Formula	Symmetry	lab value	Functional	Volume [Å³ per atom]
Ni-Fe compound NiFe	R-3m	NiFe (P4/mmm): volume 11.49 Å³/atom (diffraction)	EAM (force field)	11.2
ordered Cd0.375Zn0.625S	Pm	-	Stillinger-Weber (force field)	21.6
HfZrTi2NbN5	Imm2	-	PBEsol	10.5
MgGeTi2O6	R3	-	SevenNet-0 (machine-learned potential)	11.3
high-temperature clinoenstatite (magnesium metasilicate)	C2/c	MgSiO3 (Pbca): volume 10.42 Å³/atom (diffraction)	MACE-MPA-0 (machine-learned potential)	11.2
ordered InS0.5Se0.5	Cm	-	PET-MAD-S 1.6+D3(BJ) (machine-learned potential)	27.8
rock-salt VC	Fm-3m	volume 9.14 Å³/atom (diffraction)	PET-MAD-S 1.6 (machine-learned potential)	8.9
ordered Al1.5In0.5PO5	P1	-	SevenNet-l3i5+D3(BJ) (machine-learned potential)	10.4
CdCl2 (cadmium chloride)	Pnnm	CdCl2 (R-3m): volume 24.94 Å³/atom (diffraction)	PET-OMat-S (machine-learned potential)	26.1
Li2AgIn	F-43m	volume 17.74 Å³/atom (diffraction)	PBEsol	17.0
In2AlGaAs2Sb2	Pm	-	PET-MAD-S 1.6 (machine-learned potential)	28.8
Ge3C	P-4m2	-	PBEsol	16.9
ordered Sc0.75In0.25N	P4/mmm	-	r2SCAN+D3(BJ)-ATM	11.6
Ba2CaHf3O9 (barium calcium hafnium oxide)	Amm2	-	PBE	14.5
ordered WTiS2.5Te1.5	Cm	-	PBE+D3(BJ)	20.1
HfTiO4	P2/c	-	PBE	11.4
diamond-cubic Ge	Fd-3m	volume 22.63 Å³/atom (298 K, diffraction)	PBEsol	22.8
vacancy-ordered double perovskite cesium tellurium chloride	Fm-3m	volume 31.69 Å³/atom (diffraction)	PET-OMAD-S (machine-learned potential)	31.6
ZnCd3S3Se	Amm2	-	PBE+D3	24.8
ordered Sn0.5Si0.5O2	I4_1md	-	PBE	10.5
ordered Sc0.8Al0.2N	C2/m	-	PET-OMAD-S (machine-learned potential)	10.6
C	R-3m	C (Fd-3m): volume 5.67 Å³/atom (303 K, diffraction)	LDA	8.4
Ba2PbO4	Pbam	Ba2PbO4 (I4/mmm): volume 17.44 Å³/atom (diffraction)	MACE-MPA-0 (machine-learned potential)	18.5
La3Y3Nb2O14 (lanthanum yttrium niobium oxide)	Pm	-	r2SCAN	14.0